## monoclinic lithium metaborate
HSE results
calculated Eg: 7.46 eV
lab value: optical gap 7.56 eV (vacuum-UV transmission cutoff)

## ZnRu₂W(210) slab (Fm3̄m, cubic)
r²SCAN results
surface energy γ: 3.09 J/m^2

## SnSr₂S₄ (Ama2, orthorhombic)
r2SCAN+rVV10 results
E_f: -1.65 eV atom⁻¹

## eta-carbide-type Ni₂Ti₄O
r²SCAN results
E_f: -1.15 eV atom⁻¹

## Ga₂Fe₅Si (Pmmn, orthorhombic)
r²SCAN results
E_f: -0.06 eV atom⁻¹

## Al₂SrSb₂O₇ (R32, rhombohedral)
diffusion Monte Carlo on cohesion (with LDA's fixed nodes) results
E_coh (DMC): 5.38 eV atom⁻¹

## Ru₄Mn₂BaO₁₁ (C2/c, monoclinic), double counting: fixed, bands: pbesol, kelvin: 600
PBEsol+DMFT at 600 K with a fixed double counting, paramagnetic results
energy gap from paramagnetic DMFT: 0.0 eV
max. long-lived local moment mz (DMFT, PM phase): 4.54 μ_B
maximum DMFT instantaneous local moment √⟨m_z²⟩: 4.60 μ_B

## Na2O2 (Immm)
r²SCAN results
elastic shear modulus: 28 GPa
elastic modulus: 71 GPa